The (110) face of Ga$_{2}$PdMn (P4/mmm) (7.9 Å film) was studied in r²SCAN, where its net spin moment equals 0.8 Bohr magnetons per atom.
Within optB88-vdW, Al$_{3}$Ir$_{2}$La$_{2}$ (C2/m) is found to have a ΔE$_{f}$ of -0.8 eV/atom.
NiAgAl3 (R3m) was studied in r²SCAN, where its average DOS within approximately ±0.4 eV of the Fermi level equals 0.473 states/eV per atom.
Within PET-OMat-S (machine-learned potential), a substitutional mercury impurity at the gallium site in GaIr$_{6}$Ru (P4/mmm) (1 in 4) is found to have a substitution energy of 2.4 eV.
Mo substituting for Hf (3-fold site) in Hf3C2Si (P63/mmc) (1 in 18) was studied in r²SCAN, where its average DOS within approximately ±0.4 eV of the Fermi level equals 0.276 states/eV per atom.
Within HSE06+D3(BJ), Al substituting for In (site 2 of 5) in In5GaSe6 (P3m1) (1 in 20) is found to have a substitution energy of -0.4 eV.
Si substituting for Al (next to 6 Al and 4 Ni) in CaNi5Al7 (C2) (1 in 14) was studied in LDA, where its average DOS within approximately ±0.4 eV of the Fermi level equals 0.464 states/eV per atom.
Within GGA-PBEsol, the (11$\bar{2}$0) face of GaRhLa (P6$_{3}$/mmc) (6.5 Å film) (remark: doubtful: the cell's symmetry or starting geometry may have kept it from a lower structure) is found to have a work function of 3.5 eV.
SrPtCuAl5 (Imm2) was studied in HSE06 (remark: doubtful: it includes the strain energy of another functional's geometry), where its ΔE$_{f}$ equals -0.6 eV/atom.
Within HSE06, the (100) surface of ScIn2AlN4 (I-4) (12.0 Å film) is found to have a CBM depth below vacuum of 4.9 eV.
Within HSE06, Cl substituting for O in Ca6Mg2O (Fm-3m) (1 in 4) is found to have an average DOS within approximately ±0.4 eV of the Fermi level of 0.586 states/eV per atom.
GaCuV$_{2}$ (P2$_{1}$/m) was studied in r²SCAN, where its ΔE$_{f}$ equals -0.1 eV/atom.
The (101) face of Al$_{3}$PtRu$_{2}$ (P4/mmm) (5.7 Å film) was studied in HSE06 (remark: doubtful), where its average DOS within approximately ±0.2 eV of the Fermi level equals 0.335 states/eV per atom.
Within HSE06, the (111) face of Ni$_{8}$N (Fm$\bar{3}$m) (4.1 Å film) (remark: doubtful) is found to have a net spin moment of 0.8 Bohr magnetons per atom.
The (100) surface of CdHg4Te5 (Imm2) (9.2 Å film) was studied in r²SCAN (remark: doubtful: the cells may differ in a second way, such as a distortion that only some of them made, so their differences needn't come from the stated change), where its calculated band-gap energy equals 1.1 eV. Experiment gives bulk Hg0.8Cd0.2Te (alloy, F-43m) a band gap of 0.16 eV (298 K, optical absorption).
BaAg2Ge2 (Fmmm) was studied in GGA-PBEsol, where its V/N equals 22 Å3/atom. Experimentally, BaAg2Ge2 (I4/mmm) has a volume of 22.42 Å³/atom (diffraction).